First-principles data

| Formula | Space group | Case | Theory | Remark | Highest optical phonon frequency at Γ [cm⁻¹] | expt. |
|---|---|---|---|---|---|---|
| Ba₂Rh₂Si | R-3m | - | SevenNet-0 (machine-learned potential) | without LO-TO splitting | 313 | - |
| SnSb2Te4 | R-3m | -2.4% biaxial strain in the (0001) plane | DFT-LDA | without LO-TO splitting | 172 | unstrained SnSb2Te4 (R-3m): highest zone-centre phonon = 160.9 cm⁻¹ (Raman scattering) |